{"formula": "cubic Laves phase LuAl2", "sg": "Fd-3m, #227", "xc": "DFT-PBEsol", "EPC constant λ": 0.380, "electron mean free path (EMFP) at 300 K [nm]": 6.680}
{"formula": "AgAl3", "sg": "Cmmm, #65", "xc": "DFT-PBEsol", "EPC constant λ": 0.457, "electron mean free path (EMFP) at 300 K [nm]": 13.05}
{"formula": "CrB-type molybdenum monoboride", "xc": "DFT (r2SCAN)", "EPC constant λ": 0.582, "electron mean free path (EMFP) at 300 K [nm]": 6.450}
{"formula": "Cu3Au-type Pt3In", "xc": "DFT-PBEsol", "EPC constant λ": 0.395, "electron mean free path (EMFP) at 300 K [nm]": 5.747}
{"formula": "B2 ZrRu", "case": "at 2 GPa", "xc": "DFT-PBEsol", "EPC constant λ": 0.170, "electron mean free path (EMFP) at 300 K [nm]": 31.73}
{"formula": "WC-type niobium nitride", "case": "-2% uniaxial strain along [11-20]", "xc": "DFT-PBEsol", "remark": "doubtful", "EPC constant λ": 0.097, "electron mean free path (EMFP) at 300 K [nm]": 23.00, "expt.": "unstrained NbN (phase not stated): electron–phonon coupling constant = 0.95 (femtosecond pump-probe reflectivity)"}
{"formula": "HfTi3N4", "sg": "Cmmm, #65", "xc": "DFT-PBEsol", "EPC constant λ": 0.723, "electron mean free path (EMFP) at 300 K [nm]": 3.875}
{"formula": "copper", "xc": "DFT (r2SCAN)", "EPC constant λ": 0.125, "electron mean free path (EMFP) at 300 K [nm]": 39.89, "expt.": "electron–phonon coupling constant = 0.08 (femtosecond pump-probe reflectivity)"}
{"formula": "gold", "xc": "DFT (r2SCAN)", "EPC constant λ": 0.207, "electron mean free path (EMFP) at 300 K [nm]": 30.59, "expt.": "electron–phonon coupling constant = 0.13 (femtosecond pump-probe reflectivity)"}
{"formula": "NaCl-type scandium antimonide", "xc": "DFT (r2SCAN)", "EPC constant λ": 0.093, "electron mean free path (EMFP) at 300 K [nm]": 31.17}
{"formula": "ScRu", "sg": "Pm-3m, #221", "case": "on the lattice of TiRu", "xc": "DFT-PBEsol", "EPC constant λ": 0.341, "electron mean free path (EMFP) at 300 K [nm]": 13.71}
{"formula": "titanium phosphide", "sg": "P63/mmc, #194", "xc": "DFT-PBEsol", "remark": "doubtful", "EPC constant λ": 0.359}
{"formula": "β-LiAl", "sg": "Fd-3m", "case": "at 15 GPa", "xc": "DFT (r2SCAN)", "EPC constant λ": 0.171, "electron mean free path (EMFP) at 300 K [nm]": 20.13}
{"formula": "body-centered cubic rubidium", "xc": "DFT-PBEsol", "EPC constant λ": 0.165, "electron mean free path (EMFP) at 300 K [nm]": 19.05}
{"formula": "beta-brass (CuZn)", "sg": "Pm-3m", "case": "at 8 GPa", "xc": "DFT (r2SCAN)", "EPC constant λ": 0.253, "electron mean free path (EMFP) at 300 K [nm]": 21.79}
{"formula": "hcp hafnium", "sg": "P63/mmc, #194", "case": "+3% shear strain between [0001] and [11-20]", "xc": "DFT-PBEsol", "EPC constant λ": 0.436, "electron mean free path (EMFP) at 300 K [nm]": 4.700, "expt.": "unstrained Hf (P63/mmc): electron–phonon coupling constant = 0.34 (by McMillan's formula)"}
{"formula": "B2 PdCu", "sg": "Pm-3m, #221", "xc": "DFT (r2SCAN)", "EPC constant λ": 0.096, "electron mean free path (EMFP) at 300 K [nm]": 34.92}
{"formula": "platinum", "xc": "DFT (r2SCAN)", "EPC constant λ": 0.688, "electron mean free path (EMFP) at 300 K [nm]": 5.075, "expt.": "electron–phonon coupling constant = 0.6 (empirical, from tunnelling, Tc and specific heat)"}
{"formula": "B1 scandium monosulfide", "xc": "DFT (r2SCAN)", "EPC constant λ": 0.914, "electron mean free path (EMFP) at 300 K [nm]": 2.606, "expt.": "electron–phonon coupling constant = 0.61 (rocksalt, ceramic, by McMillan's formula, specific heat with McMillan formula)"}
{"formula": "tantalum phosphide", "sg": "P63/mmc, #194", "case": "on the lattice of VP", "xc": "DFT-PBEsol", "remark": "doubtful", "EPC constant λ": 0.260}
{"formula": "fluorite-type PtGa2", "sg": "Fm-3m, #225", "case": "at 6 GPa", "xc": "DFT (r2SCAN)", "EPC constant λ": 0.706, "electron mean free path (EMFP) at 300 K [nm]": 8.075}
{"formula": "fcc Ir", "sg": "Fm-3m", "xc": "DFT (r2SCAN)", "EPC constant λ": 0.429, "electron mean free path (EMFP) at 300 K [nm]": 8.518, "expt.": "electron–phonon coupling constant = 0.34 (by McMillan's formula)"}
{"formula": "rock-salt ZrC", "sg": "Fm-3m", "xc": "DFT (r2SCAN)", "EPC constant λ": 0.192, "electron mean free path (EMFP) at 300 K [nm]": 21.07}
{"formula": "AuCu3-type YIn3", "case": "-4.5% biaxial strain in the (001) plane", "xc": "DFT-PBEsol", "remark": "doubtful", "EPC constant λ": 0.416}